When A15 Ta3Au (Pm-3n) (-3% (111) biaxial strain, out-of-plane dimension fixed) is calculated with GGA-PBEsol, the near-Fermi-level density of states (DOS, window half-width ≈ 0.2 eV) is 1.347 states/eV per atom, the E_strain is 49.60 meV/atom and the average in-plane stress (σxx + σyy)/2 (tensile > 0) is -16.25 GPa. When Mg2ZnS2Se (I4mm) is calculated with r²SCAN, the hole effective mass mh* harmonically averaged over directions is 0.581 m_e and the 50th-percentile optical transition energy is 6.337 eV. We ran GGA-PBEsol on Co5Ru4 (I4/mmm) and found that its magnetization M is 0.11 Bohr magnetons per atom. We ran GGA-PBEsol on InGeP (P3m1) and found that its R at 589 nm is 41.24 %, its RI at 589 nm is 4.019, its extinction coefficient at 589 nm is 1.472, its RI at 193 nm is 0.960 and its extinction coefficient at 193 nm is 2.469. We ran optPBE-vdW on a sheet of SnMoS4 (biaxial strain ε∥ = +0.8%) and found that its E_vac − E_VBM is 6.14 eV. When C30H18 (C2/c) is calculated with rVV10, the hole effective mass mh* harmonically averaged over directions is 1.630 m_e. We ran rev-vdW-DF2 on Bi3SbSeTe5 (R3m) (+3% biaxial strain in the (0001) plane) and found that its E_strain is 11.14 meV/atom and its average in-plane stress (σxx + σyy)/2 (tensile > 0) is 1.740 GPa. When Ta5CrMn6 (Immm) is calculated with MACE-MPA-0 (machine-learned potential), the volume per atom is 13.9 A^3/atom. We ran GGA-PBEsol on SbTeSe3 (P2_1/m) (external pressure of 6 GPa) and found that its R at 589 nm is 63.02 %, its RI at 589 nm is 4.406, its extinction coefficient at 589 nm is 4.294, its RI at 193 nm is 1.114 and its extinction coefficient at 193 nm is 1.896. We ran GGA-PBEsol on Ir3Ge (Pm-3m) and found that its bulk modulus is 308 GPa. When Y2C3N6 (C2/m) (-2.4% equibiaxial strain in (001)) is calculated with PET-OMat-S (machine-learned potential), the E_strain is 7.532 meV/atom and the average in-plane stress (σxx + σyy)/2 (tensile > 0) is -4.042 GPa. We ran r²SCAN on HgScAlSe2Te2 (C2) and found that its E_form is -0.84 eV atom⁻¹. When BaWPO6 (P312) is calculated with MACE-MPA-0 (machine-learned potential), the arithmetic mean of the Voigt and Reuss shear moduli is 42.55 GPa, the Hill Young's modulus EH is 112.2 GPa, the stiffness matrix element C11 is 228.8 GPa, the stiffness matrix element C12 is 123.4 GPa, the stiffness matrix element C13 is 49.83 GPa and the stiffness matrix element C33 is 115.2 GPa. We ran PET-OMat-S (machine-learned potential) on LaRh2Ga2 (P4/nmm) and found that its lowest q = 0 optical phonon frequency ν_opt (minus sign if imaginary) is 28.09 1/cm. We ran HSE on Cd2Ga2O5 (R3m) and found that its calculated minimum direct energy gap is 1.353 eV. We ran PET-OMat-S (machine-learned potential) on CuSn2Sb3 (Cm) and found that its volume per atom is 32.6 A^3/atom. As measured, Cs2MgH4 (I4/mmm) has a = 4.326, c = 14.76 Å (X-ray and neutron powder diffraction at ambient conditions). When Cs2MgH4 (I4/mmm) is calculated with GGA-PBEsol, the a is 4.236 Å, the lattice constant c is 14.59 Å, the ρ_calc is 3.731 g/cm3 and the mean NN distance is 2.295 Å. We ran GGA-PBEsol on NiAg2CuO4 (P2/m) (+1% equibiaxial strain in (001)) and found that its magnetization M is 0.09 Bohr magnetons per atom. When MnRh5Cu2 (I4/mmm) (-0.8% equibiaxial strain in (100)) is calculated with GGA-PBEsol, the near-Fermi-level density of states (DOS, window half-width ≈ 0.2 eV) is 0.953 states/eV per atom, the spin polarization near EF is 24.28 %, the largest local magnetic moment (spin contribution) is 2.322 μB, the E_strain is 1.852 meV/atom and the average in-plane stress (σxx + σyy)/2 (tensile > 0) is -2.966 GPa. We ran N12 on CoAu5 (C2/m) and found that its magnetization M is 0.27 Bohr magnetons per atom. We ran r²SCAN on ScRuZn5 (P4/mmm) and found that its a is 4.340 Å, its lattice constant c is 6.171 Å, its ρ_calc is 6.757 g/cm3, its mean NN distance is 2.607 Å, its minimum first-shell distance around Sc is 2.818 Å and its largest Sc–ligand distance in the first coordination shell is 3.086 Å. We ran HSE on VPd5Te (P4/mmm) (uniaxial strain ε = +0.75% along [001]) and found that its largest local magnetic moment (spin contribution) is 1.940 μB. When CaPtGa6 (P4/mmm) is calculated with PET-OMAD-S (machine-learned potential), the stiffness matrix element C44 is 24.34 GPa, the ν_VRH is 0.376, the longitudinal sound velocity vl (polycrystalline) is 3.670 km s⁻¹, the polycrystalline shear wave velocity is 1.636 km s⁻¹ and the elastic Debye temperature θD is 207.3 K. Experimentally, TiO2 (C2/m) has a = 12.179, b = 3.741, c = 6.525 Å (powder, diffraction, on the paper's own axes). Experimentally, unstrained TiO2 (TiO2(B), monoclinic, C2/m) has a density of 3.73 g/cm³. We ran r²SCAN on TiO2(B) (C2/m) (uniaxial strain ε = -1% along [100]) and found that its a is 12.09 Å, its b-axis lattice constant is 3.757 Å, its lattice constant c is 6.571 Å, its ρ_calc is 3.712 g/cm3, its mean NN distance is 1.856 Å and its minimum first-shell distance around O is 1.770 Å. We ran r²SCAN on LaNiO6Br (P312) (spins 120° spiral) and found that its magnetization M is 0.00 Bohr magnetons per atom. When MoFe2Pt (I-4m2) is calculated with GGA-PBEsol (remark: without LO-TO splitting), the highest optical phonon frequency at Γ is 244 1/cm. As measured, unstrained SiC (8-layer polytype, P63mc) has a volume of 10.34 Å³/atom (diffraction). When 8H-SiC (-2.4% equibiaxial strain in (11-20)) is calculated with EDIP (force field), the volume per atom is 10.0 A^3/atom. When Zr2CoPdSi2 (C2/m) is calculated with HSE, the volume per atom is 15.4 A^3/atom. When Ca2PdIrIn (Pmmn) (Pmmn order with 0% unlike pairs) is calculated with GGA-PBEsol (remark: doubtful: the average over energy may be far from the value at the Fermi level itself, and can even change the other way), the near-Fermi-level density of states (DOS, window half-width ≈ 0.4 eV) is 0.478 states/eV per atom. We ran r²SCAN on NbV3 (P4/nmm) (on the lattice of HfV3) and found that its near-Fermi-level density of states (DOS, window half-width ≈ 0.2 eV) is 1.615 states/eV per atom. We ran MACE-MPA-0 (machine-learned potential) on Ti2Au2C (R-3m) (remark: without LO-TO splitting) and found that its highest optical phonon frequency at Γ is 468 1/cm. We ran GGA-PBEsol on Sc4TeS2 (Cmcm) (+0.5% equibiaxial strain in (010)) and found that its calculated Eg is 0.00 eV.